Calculated properties

Calculations on cubic BaFeO3 in Pm-3m, #221 with PET-OMat-S (machine-learned potential) yield an average volume per atom of 13 A^3/atom. Experimentally, BaFeO3 (R3m) has a volume of 13.08 Å³/atom (293 K, diffraction).
With MVS, we obtain for NiPd2Fe in P4/mmm, #123 a calculated bandgap of 0.0 eV.
With RPA@r2SCAN, we obtain for rock-salt lanthanum monoantimonide in Fm-3m, #225 (remark: doubtful: it includes the strain energy of another functional's geometry) an E_form of -1.4 eV per atom. In the lab, it shows a formation enthalpy of -70.8 kcal/mol (NaCl type).
Calculations on Ca2ScSbO6 in P4/mmm, #123 with HSE06 yield a calculated minimum direct band gap of 3.254 eV.
Calculations on VMnAl2 in P4/mmm, #123 ((001) biaxial strain, ε = +1.5%) with LDA yield a density of electronic states g(E) within roughly 0.2 eV on either side of the Fermi level of 0.632 states/eV per atom, a mean Fermi velocity ⟨vF⟩ of 3.198 10⁵ m/s, a spin polarisation of the electronic states near the Fermi level of -28.32 %, a maximum local spin moment of 1.964 μ_B, a magnetocrystalline anisotropy energy (positive for an easy axis) of 0.083 meV/atom and an E_MCA/V (easy axis positive) of 1.030 MJ/m³.
Calculations on CsRbReO4 in I-4, #82 with r2SCAN (remark: doubtful: two programs disagree under PBEsol) yield a maximum local spin moment of 0.607 μ_B.
Calculations on Ba2Ni2Pd2Sb3 in I-4m2, #119 with MS2 yield a density of electronic states g(E) within roughly 0.2 eV on either side of the Fermi level of 0.556 states/eV per atom.
With EAM (force field), we obtain for CsCl-type PdAl (+1.6% biaxial strain parallel to (001), zero out-of-plane strain) a strain energy of 3.949 meV/atom and an average of the two in-plane principal stresses (tension taken as positive) of 2.470 GPa.
Calculations on bismuth orthoarsenate in I41/amd, #141 with EV93 yield a mean high-frequency relative permittivity of 4.452, a static refractive index n(0) averaged over directions of 2.110 and a birefringence (ne − no) of 0.129. In the lab, BiAsO4 (β, I41/a) shows a refractive index of 2.2 (at 589 nm, only one index listed).
Calculations on MnIrCoGe in F-43m, #216 with r2SCAN yield a cell parameter a of 5.924 Å, a mass density of 12.10 g/cm^3 and a mean nearest-neighbour (NN) spacing of 2.565 Å.
With LDA, we obtain for Nb2Ni2GeSi in Pmc21, #26 a density of electronic states g(E) within roughly 0.4 eV on either side of the Fermi level of 0.628 states/eV per atom.
Calculations on chalcopyrite copper aluminum selenide ((100) biaxial strain, ε = +3%) with HSE06 yield an average volume per atom of 22 A^3/atom. When unstrained CuAlSe2 (I-42d) is measured, the volume is 21.54 Å³/atom (diffraction).
With rev-vdW-DF2, we obtain for Ni2CuSn in Fm-3m, #225 (under uniaxial strain of +3% in the [110] direction) a density of electronic states g(E) within roughly 0.2 eV on either side of the Fermi level of 0.557 states/eV per atom and a mean Fermi velocity ⟨vF⟩ of 5.930 10⁵ m/s.
Calculations on PuIr3B2 in P6/mmm, #191 (+2.4% biaxial strain parallel to (0001), zero out-of-plane strain) with PBEsol yield a lowest zone-center optical phonon frequency (negative if imaginary) of 79.98 cm-1.
Calculations on In5GaN3As3 in Cm, #8 with LDA yield an E_form of -0.1 eV per atom.
Calculations on CsIn3 in I-4m2, #119 (-1.5% strain along [001], no Poisson relaxation) with HSE06 yield a calculated bandgap of 0.3 eV.
With PET-OMat-S (machine-learned potential), we obtain for Mg3NbN3 in Cmcm, #63 an arithmetic mean of the Voigt and Reuss shear moduli of 49.50 GPa, an aggregate Young's modulus Y (VRH) of 128.5 GPa, a Poisson's ratio (Voigt–Reuss–Hill average) of 0.298, a polycrystalline longitudinal sound velocity of 6.806 km s⁻¹, a speed of sound (shear waves, polycrystal) of 3.652 km s⁻¹ and a Debye temperature (elastic) of 512.6 K.
Calculations on CsAgSe in Cmcm with PET-MAD-S 1.6+D3(BJ) (machine-learned potential) yield an E_form of -0.8 eV per atom.
Calculations on Ti4VC2N3 in R3m with PBEsol yield a density of electronic states g(E) within roughly 0.2 eV on either side of the Fermi level of 0.343 states/eV per atom.
With MACE-MPA-0 (machine-learned potential), we obtain for KHf2PbS6 in C2/c an average volume per atom of 27 A^3/atom.
Calculations on MnPt2Co in I4/mmm, #139 with r2SCAN-L (remark: not the ground state) yield a density of electronic states g(E) within roughly 0.2 eV on either side of the Fermi level of 0.844 states/eV per atom, a mean Fermi velocity ⟨vF⟩ of 3.382 10⁵ m/s, a spin polarisation of the electronic states near the Fermi level of 5.56 % and a maximum local spin moment of 3.569 μ_B.
Calculations on Zn6S3Se2Te in R3m with HSE06 yield an average volume per atom of 22 A^3/atom.
Calculations on CoNiAg in P3m1, #156 with EAM (force field) (remark: without LO-TO splitting) yield a highest phonon wavenumber at q = 0 (without LO–TO splitting) of 256 cm-1.
Calculations on YSc2In2N5 in I4/mmm, #139 with PBEsol (remark: without LO-TO splitting) yield a highest phonon wavenumber at q = 0 (without LO–TO splitting) of 604 cm-1.
With LDA, we obtain for Y3Se4 in R-3m, #166 (remark: doubtful: it includes the strain energy of another functional's geometry) an E_form of -1.9 eV per atom.
With LDA, we obtain for In2GaPSb2 in I-4m2, #119 an average volume per atom of 29 A^3/atom.
Calculations on In3PSb2 in P4/mmm, #123 with HSE06 yield a calculated bandgap of 0.0 eV.
With PBEsol, we obtain for PtZnPb2O6 in R3, #146 (R3-ordered, unlike-pair fraction 40%) a calculated bandgap of 0.8 eV.
Calculations on uranium digermanide in Cmmm, #65 ((100) biaxial strain, ε = +1.5%) with SOGGA11 yield a net magnetic moment μ of 0.5 μ_B/atom. When unstrained UGe2 (orthorhombic, ferromagnetic, Cmmm) is measured, the saturation moment per atom is 0.4667 μB.
With PBEsol, we obtain for silver(I) metaphosphate in R-3, #148 an average volume per atom of 10 A^3/atom. As measured, AgPO3 (P21/c) has a volume of 13.24 Å³/atom (293 K, diffraction).
Calculations on a sheet of InSe with r2SCAN+D3(BJ) yield a calculated bandgap of 1.9 eV.
With LAK, we obtain for Pb2FeBiO6 in Fm-3m a net magnetic moment μ of 0.5 μ_B/atom.